DFT results

Ge2SbInTe5 (#156) by HSE06 hybrid DFT -> computed bandgap 0.38 eV
AlMoCo6 (P-6m2), +1.6% biaxial strain in the (11-20) plane by DFT (PBE) -> computed bandgap 0.00 eV
Ga4TeSe3 (P3m1), +2.25% uniaxial strain along [11-20] by DFT-LDA -> computed bandgap 0.26 eV
ScGe2SbS5 (#156) by DFT-LDA -> computed bandgap 0.75 eV
SiGe (P-6m2), +0.8% biaxial strain in the (0001) plane by PBE0 -> computed bandgap 1.64 eV [experiment: Si0.5Ge0.5 (alloy, amorphous): optical gap = 1.45 eV (film, hydrogenated a-Si,Ge:H, about 50 at.% Ge, glow discharge, Tauc plot)]
ZnMgGe2O4 (#6), Pm order with 50% unlike pairs by HSE06@PBE -> computed bandgap 3.09 eV
Sn2HfPb3O9 (#123), at 10 GPa by DFT (PBE) -> computed bandgap 2.36 eV
NbSe2, two-dimensional crystal, -1.5% biaxial strain in its plane by r2SCAN meta-GGA -> computed bandgap 0.00 eV
TiO2-II (Pbcn), +0.8% uniaxial strain along [001] by HSE06 hybrid DFT -> computed bandgap 4.08 eV [experiment: TiO2 (Pbcn): band gap = 3.18 eV (powder, nanostructure, valence-loss EELS and UV-VIS diffuse reflectance)]
Pb2ZrHfO6 (P4/mmm) by HSE06 hybrid DFT -> computed bandgap 3.52 eV
GaScN2 (#156) by DFT (PBE) -> computed bandgap 0.96 eV
zinc-blende ZnS (#216) by WC -> computed bandgap 2.23 eV [experiment: band gap = 3.68 eV (zinc blende, direct, bulk)]
WMoS2Te2 (P3m1), at 2 GPa by DFT-LDA -> computed bandgap 0.00 eV
CuBiSeO (#129), at 7.5 GPa by DFT-LDA -> computed bandgap 0.33 eV [experiment: CuBiSeO (tetragonal ZrCuSiAs type, P4/nmm) at ambient pressure: band gap = 0.8 eV (powder, 300 K, UV-Vis diffuse reflectance)]
rock-salt RbF by GW (G₀W₀@PBE) -> computed bandgap 8.76 eV [experiment: band gap = 10.4 eV]
S (#154) by DFT-LDA -> computed bandgap 1.79 eV [experiment: S (Fddd): band gap = 2.5 eV]
ZnCaGeSb2 (#187) by r2SCAN+rVV10 -> computed bandgap 0.00 eV
TaS2, two-dimensional crystal, +0.8% biaxial strain in its plane by BLYP -> computed bandgap 0.00 eV
Ga3InN4 (#187) by HSE06@PBE -> computed bandgap 1.71 eV [experiment: Ga3InN4 (alloy, P63mc): band gap = 2.55 eV (film, 105 nm, 295 K, optical transmission)]
AlB3N4 (#6), +2% uniaxial strain along [100], other dimensions held by GLLB-SC -> computed bandgap 5.24 eV
Sn3Se2O4 (#5) by HSE06@PBE -> computed bandgap 1.65 eV
SnHfS2Se2, two-dimensional crystal, +3% uniaxial strain in its plane, at right angles to a shortest lattice vector by HSE06 hybrid DFT -> computed bandgap 0.24 eV
LaScAl2O6 (P4/mmm), on the lattice of LaLuAl2O6 by r2SCAN meta-GGA -> computed bandgap 2.29 eV
NaI (#225), at 1.5 GPa by HSE06@PBE -> computed bandgap 4.81 eV [experiment: NaI (Fm-3m) at ambient pressure: band gap = 5.9 eV (at an uncertain temperature)]